Computed values

Crystal	Space group	System	measured	Functional	Result
Th2S3-type Ti$_2$O$_3$	-	-	bulk modulus = 296 GPa (powder, synchrotron X-ray diffraction in a diamond anvil cell)	r2SCAN+U	bulk modulus B 193 GPa
Ba2 O6 Sb1 Sn1	P4/mmm	(101) surface plane	-	r2SCAN+rVV10	E$_{surf}$ 0.60 J/m^2
CoHfTe	F-43m	-	-	DFT (r2SCAN)	calculated density 10.92 g/cm³; E$_{compound}$ − E$_{competing}$ phases 345 meV per atom; atomisation energy per atom 4.75 eV per atom; density of states at the Fermi level 0.72 per eV per atom
Bi2 Cd1 O1	P2/m	-	-	DFT (r2SCAN)	calculated electronic band gap 0.00 eV
Al1 Ga3 Se4	P3m1	-	-	DFT (r2SCAN)	net magnetic moment μ 0.00 μB/atom
Ba1 K1 O6 W1 Y1	P4$_2$/mmc	-	-	r2SCAN+rVV10	average volume per atom 14.4 Å^3/atom
In4 Li1 P3 S1 Te1	R3m	-	-	r2SCAN+rVV10	bulk modulus B 43 GPa
Al1 F6 La1	R-3m	-	-	DD-r2SCANH with spin-orbit coupling	calculated electronic band gap 12.46 eV
BaBe(CN2)2	Pnma	-	-	G0W0 with the Bethe-Salpeter equation (from r2SCAN)	calculated optical band gap (G0W0-BSE) 5.22 eV; lowest G₀W₀-BSE excitation energy at Q = 0 5.24 eV; calculated exciton binding energy included in the optical gap 1.05 eV
Ba1 H3 Na1	Pnma	-	-	hybrid DFT (HSE06)	net magnetic moment μ 0.00 μB/atom
P4 Se3	R3m	temperature: 600, bands: hse06, doping: 21	-	Boltzmann transport at a constant relaxation time (r2SCAN's bands fitted to HSE06's, with spin-orbit coupling)	CRTA Seebeck coefficient α at a p-type doping level of 10²¹ cm⁻³ and 600 K 165 μV K⁻¹; hole conductivity effective mass at p = 10²¹ cm⁻³ and 600 K 1.51 m0; Fermi surface complexity factor at a hole concentration of 10²¹ cm⁻³ and 600 K 3.5; p-type PF_max (600 K, τ = 10 fs) 50.4 μW/(cm K²); best-axis power factor S²σ at optimal hole doping at 600 K for a relaxation time of 10 fs 64.1 μW/(cm K²); p-type power factor anisotropy at 600 K (best-axis peak over worst-axis value at the same doping) 2.8
F4 O1 W1	I4/m	-	F4 O1 W1 (C2/m): volume = 14.86 Å³/atom (diffraction)	r2SCAN+U+rVV10	average volume per atom 16.4 Å^3/atom